Simulation summary

[RPBE] rhombohedral BiFeSe3 in R3m, rhombohedral: near-Fermi-level density of states (DOS, window half-width ≈ 0.2 eV) = 0.685 states/eV per atom, spin polarization P close to the Fermi level = -43.64 %, maximum spin magnetic moment on a single atom = 2.456 μB
[DFT-PBE] trigonal NaLiV2O4 in P-3m1, trigonal, at the lattice parameters of NaLiNb2O4: average nearest-neighbor distance = 2.144 Å, avg. NN distance at the V site (6 neighbors) = 2.089 Å
[DFT (LDA)] cubic SrRuO3 in Pm-3m, at 10 GPa: total magnetic moment per atom = 0.00 Bohr magnetons per atom; vs experiment: SrRuO3 (orthorhombic) at ambient pressure: saturation moment per atom 0.28 μB (low temperature)
[DFT-PBEsol] CrTiCN in Pmmm: theoretical band gap = 0.00 eV
[DFT (LDA)] rutile WO2 in P42/mnm, tetragonal: crystallographic density D_x = 11.03 g cm⁻³, cell parameter a = 4.939 Å, cell parameter along the c axis = 2.665 Å, avg. NN distance at the W site (6 neighbors) = 2.008 Å; vs experiment: WO2 (monoclinic, P21/c): density 10.8 g/cm³ (298 K)
[optB88-vdW] monoclinic Sr2HfSnO6 in C2/m, monoclinic, under an applied pressure of 3 GPa: cell volume per atom = 13.5 Å³/atom
[HSEsol] rhombohedral Lu4Ti3O12 in R-3, rhombohedral, under an applied pressure of 4 GPa: theoretical band gap = 4.18 eV
[DFT-r2SCAN] tetragonal SrBaHfTiO6 in P4/mmm, tetragonal, at the lattice parameters of SrBaHfZrO6 (remark: doubtful): reciprocal of the direction-averaged inverse hole effective mass = 1.507 m₀
[GLLB-SC] PbCd5S2Se4 in Cm (remark: doubtful): reciprocal of the direction-averaged inverse hole effective mass = 1.033 m₀
[GFN1-xTB (tight binding)] SiGe in P3m1: cell volume per atom = 23.2 Å³/atom
[DFT-PBE] Nb in Im-3m: cell volume per atom = 18.0 Å³/atom; vs experiment: volume 18.56 Å³/atom (diffraction)
[DFT-PBEsol] hexagonal VMnFe4 in P-6m2, hexagonal, +1.5% (0001) biaxial strain (remark: doubtful): cell volume per atom = 11.6 Å³/atom
[DFT-PBEsol] rhombohedral CaAl2ZrO6 in R32, rhombohedral, under an applied pressure of 4.5 GPa: theoretical minimum direct band gap = 3.768 eV
[DFT (LDA)] monoclinic YSc4InN6 in Cm, monoclinic, under uniaxial strain of -3% in the [010] direction: reciprocal of the direction-averaged inverse hole effective mass = 0.379 m₀
[DFT-PBE] CsPbBr3 in Amm2, +2.4% uniaxial strain along [010]: theoretical band gap = 1.85 eV
[DFT-HSE06] tetragonal HfZr3O8 in P-42m, tetragonal, -1% (110) biaxial strain: theoretical minimum direct band gap = 5.863 eV
[AM05] cubic RuSi in Fm-3m, cubic: mean Fermi velocity ⟨v_F⟩ = 3.273 10⁵ m/s, structural energy difference relative to the P213 form = 738.8 meV/atom
[HSE06@PBE] Ga3YN4 in Cm: theoretical band gap = 2.29 eV
[DFT-r2SCAN] tetragonal Hf3NbO8 in P-4m2, tetragonal, +2% (001) biaxial strain (remark: doubtful: it includes the strain energy of another functional's geometry): energy relative to the unstrained structure = 27.84 meV/atom
[PET-OMat-S (machine-learned potential)] tetragonal La3Ti2N3O4 in I-4m2, tetragonal, under an applied pressure of 12 GPa: cell volume per atom = 12.7 Å³/atom
[r2SCAN+rVV10] orthorhombic TiTaSiGe in Pmm2, orthorhombic, under uniaxial strain of +1% in the [010] direction: near-Fermi-level density of states (DOS, window half-width ≈ 0.2 eV) = 0.483 states/eV per atom
[DFT-PBEsol] tetragonal CsFe2SiAs in I4mm, tetragonal, +1.5% (001) biaxial strain: strain component in the direction normal to (001) = -1.695 %
[DFT-PBE] orthorhombic CrPO2S2 in Cmmm, orthorhombic: total magnetic moment per atom = 0.51 Bohr magnetons per atom
[DFT (LDA)] orthorhombic Fe2CoPt in Amm2, orthorhombic: theoretical band gap = 0.00 eV